Computed values

## Bi3AsSe3(001) slab (P2_1/m), top layer BiSe, then Se, from the bulk band edges
HSE06 results
ionization energy: 5.08 eV

## Ba3ZnON2 (P4/mmm), C on O's site
r²SCAN with HSE06 band edges results
remark: further charges may be stable
E(−1/0) - E_VBM: 0.59 eV
E_CBM - E(−1/0): 0.70 eV

## NpPd2Si2(101) slab (I4/mmm), top layer half a layer of Np, then Pd
r²SCAN results
displacement of surface neptunium atoms away from the middle of the slab: -0.28 Å

## ZnNi9O10 (P-1), (110) surface, ending in Ni5O5 over ZnNi4O5, from the bulk band edges
HSE06 results
ionization energy: 5.73 eV

## CaVO3(110) slab (C2/m), top layer half a layer of O, then V
r²SCAN results
workfunction: 4.60 eV

## La2MnVO6 (P2_1/c)
r²SCAN+U results
magnetic moment per atom: 0.60 Bohr magnetons per atom

## Cu2CdGeSeS3(11-2) slab (Cm), top layer Cu, then S, from the bulk band edges
r²SCAN results
electron affinity: 4.57 eV

## vanadium(IV) oxide (Pbca)
r²SCAN+U results
shortest V–O bond length: 1.74 Å

## ordered K0.75Li0.25Si(001) slab (Pnma), top layer 2 K, then KSi
r²SCAN results
calculated surface electronic gap: 1.71 eV

## BeGeN2 (Pna2_1), Ge_Be, μi fixed by the host's decomposition phases
r²SCAN with HSE06 band edges results
remark: further charges may be stable
formation energy at the VBM for charge state +2: -2.10 eV
formation energy at the VBM for charge state +1: 1.75 eV
formation energy at the VBM for charge state 0: 5.47 eV

## GaIrS (Pmn21), (011) surface, ending in S over Ir, from the bulk band edges
r²SCAN results
electron affinity: 4.68 eV

## BaPdIn2(001) slab (Cmcm), top layer In, then BaPd
r²SCAN results
tensile surface stress τ averaged over in-plane directions: 0.4 N/m

## indium gallium zinc oxide (P2/m), V_Ga-Sn_In complex, ordered alloy structure
HSE06 results
remark: v_Ga can rearrange into a lower defect
binding energy Eb for EF at the CBM (positive means attraction): 1.04 eV

## cubic pyrochlore yttrium digermanate, Y_Ge, under the most favorable growth conditions for the defect
r²SCAN with HSE06 band edges results
remark: further charges may be stable
defect formation energy at mid-gap: 1.82 eV

## B11 ZrAg (P4/nmm), (100) surface, ending in ZrAg over ZrAg
r²SCAN results
displacement of surface zirconium atoms away from the middle of the slab: -0.12 Å
displacement of surface silver atoms away from the middle of the slab: 0.00 Å

## trigonal antimony(III) iodide, Al_Sb, μi fixed by the host's decomposition phases
r²SCAN+rVV10 with HSE06 band edges results
remark: further charges may be stable
defect formation energy at mid-gap: 0.28 eV

## wurtzite gallium mononitride, Ca diffusing interstitially, q=+2
RPA+ on r²SCAN's orbitals results
remark: this method missed its lab check
energy barrier for diffusion within the (0 0 1) plane: 1.42 eV

## Cd2SnSiAs4 (I-4), (110) surface, ending in CdSiAs2 over As, from the bulk band edges
HSE06 results
electron affinity: 4.48 eV

## Sr3Sc2O6 (I4/mmm), Zr_Sc
HSE06 results
remark: further charges may be stable
E(0/+1) - E_VBM: 3.63 eV
E_CBM - E(0/+1): 0.42 eV

## Co4SnS8(100) slab (F-43m), top layer 2 S, then 2 Co
r²SCAN results
occupied surface-state energy referenced to the valence band top: 0.26 eV
tensile surface stress τ averaged over in-plane directions: 0.9 N/m

## CaCdSn2Se4 (P2/m), In_Sn, Wyckoff position 1f (0, 0.5, 0.5), growth conditions most favorable for the defect
r²SCAN+rVV10 with HSE06 band edges results
remark: further charges may be stable
formation energy at the VBM for charge state +1: -0.10 eV
formation energy at the VBM for charge state -1: 0.41 eV

## ZrCrSi2(110) slab (Pbam), top layer 2 Si, then 2 Zr
r²SCAN results
tensile surface stress τ averaged over in-plane directions: 1.4 N/m

## cubic Y2O3 (Ia-3), interstitial Y, in the growth that favours it most
r²SCAN with HSE06 band edges results
formation energy at the VBM for charge state +3: -8.62 eV

## strontium monoaluminate (P2_1), neutral V_Sr, under Sr-rich growth conditions, 2a site at x = 0.25, y = 0.99, z = 0.49
r²SCAN results
energy of formation: 10.75 eV

## η-MgZn2 (P63/mmc), (10-10) surface, ending in Mg2Zn over 2 Zn
r²SCAN results
tensile surface stress τ averaged over in-plane directions: 2.0 N/m

## chalcopyrite copper thiogallate, Ga_S
r²SCAN with HSE06 band edges results
zero-phonon line energy E_ZPL for capture of an electron by the defect with charge +1: 1.16 eV
Franck-Condon shift dFC for capture of an electron by a center of charge +1: 0.19 eV
average phonon energy for electron capture in charge state +1: 26 meV
Huang–Rhys factor S (lower bound, electron capture, q = +1): 7.6
classical ΔEb for nonradiative electron capture at charge +1: 1.21 eV
photoluminescence peak energy for radiative recombination of a conduction-band electron with the defect in charge state +1: 0.97 eV

## Gd1.75La0.25CuO4 (I4/mmm), random-alloy phase
HSE06 results
calculated Eg: 2.56 eV

## dibarium titanate (P2_1/c), La_Ba, crystallographic site 4e, x/a = 0.03, y/b = -0.0, z/c = 0.3
HSE06 results
ZPL position for hole capture by a center of charge 0: 5.09 eV
reorganisation energy λ for hole capture by a centre of charge 0: 1.50 eV
mean phonon energy ħω for hole capture at q = 0: 63 meV
lower-bound estimate of the Huang–Rhys parameter S for hole trapping in charge state 0: 24.0
classical hole capture barrier from the configuration coordinate diagram (initial charge 0): 2.14 eV
peak emission energy Eem for hole capture at charge 0 (if radiative): 3.59 eV

## CaZr2TeO8 (Cmmm), Zr_Ca
r²SCAN with HSE06 band edges results
remark: further charges may be stable
emission FWHM at 300 K for hole capture in charge state 0: 0.66 eV

## Cs3Nb2Br9 (P63/mmc), (10-10) surface, ending in Br over half a plane of Cs and 4 Br, from the bulk band edges
r²SCAN+rVV10 results
ionization energy: 4.38 eV

## γ-anhydrous sodium tetraborate (P-1)
r²SCAN results
cell volume per atom: 10.1 Å3/atom
experiment: volume 10.14 Å³/atom (298 K, diffraction)

## CsSO3F (P21/c), (100) surface, ending in O over O and CsS, from the bulk band edges
HSE06 results
electron affinity: 0.85 eV